{"formula": "tetragonal Ni6FeMn", "sg": "P4/mmm", "case": "biaxially strained by -1% in the (001) plane", "xc": "PET-OMat-S (machine-learned potential)", "mean atomic volume [Å^3/atom]": 11.0}
{"formula": "orthorhombic RuTiO4", "sg": "Cmmm", "case": "biaxially strained by +3% in the (100) plane", "xc": "DFT-r2SCAN", "net spin moment [Bohr magnetons per atom]": 0.33}
{"formula": "tetragonal Co2GeSi", "sg": "P4/mmm", "case": "with the lattice vectors of Ru2GeSi", "xc": "SCAN", "calculated energy band gap [eV]": 0.00}
{"formula": "trigonal Fe5Mn", "sg": "P-3m1", "xc": "MACE-MPA-0 (machine-learned potential)", "mean atomic volume [Å^3/atom]": 11.5}
{"formula": "rhombohedral LiSbS2", "sg": "R-3m", "xc": "DFT-PBE", "mean atomic volume [Å^3/atom]": 20.9}
{"formula": "hexagonal GaInTe2", "sg": "P-6m2", "xc": "HSE06@PBE", "calculated smallest direct gap [eV]": 0.858}
{"formula": "tetragonal Sn2NS", "sg": "P4/mmm", "xc": "DFT-PBE", "remark": "doubtful", "average Fermi velocity [10⁵ m/s]": 4.832}
{"formula": "orthorhombic HgMgSeTe", "sg": "Pmm2", "xc": "PET-OMat-S (machine-learned potential)", "mean atomic volume [Å^3/atom]": 32.1}
{"formula": "monoclinic In2B3Al3N8", "sg": "Pm", "xc": "PET-OMat-S (machine-learned potential)", "formation energy from the elements [eV/atom]": -0.54}
{"formula": "hexagonal MoTaN2", "sg": "P-6", "xc": "DFT-PBE", "formation energy from the elements [eV/atom]": -0.97}
{"formula": "Zn3PAs", "sg": "Cmme", "xc": "PET-MAD-S 1.6 (machine-learned potential)", "formation energy from the elements [eV/atom]": -0.08}
{"formula": "tetragonal InPt2YP", "sg": "P4/nmm", "xc": "DFT-r2SCAN", "calculated energy band gap [eV]": 0.00}
{"formula": "VHfSe4", "case": "2D slab", "xc": "HSEsol", "maximum local spin moment [Bohr magnetons]": 1.612}
{"formula": "orthorhombic Ca3SrSi8", "sg": "C222", "case": "-1.2% uniaxial deformation along [010]", "xc": "PBE+D3(BJ)", "calculated energy band gap [eV]": 0.00}
{"formula": "hexagonal LuS", "sg": "P63mc", "xc": "DFT-PBEsol", "mean atomic volume [Å^3/atom]": 25.1, "observed": "LuS (Fm-3m): volume 19.21 Å³/atom (diffraction)"}
{"formula": "orthorhombic Zr2HfBa3O9", "sg": "Cmmm", "case": "biaxially strained by -3% in the (001) plane", "xc": "DFT-PBEsol", "length of lattice vector a [Å]": 5.732, "unit cell dimension b [Å]": 17.20, "unit cell dimension c [Å]": 4.249, "mass per unit volume [g cm⁻³]": 7.271, "mean nearest-neighbour distance [Å]": 2.211, "minimum distance from O to its nearest neighbors [Å]": 2.015}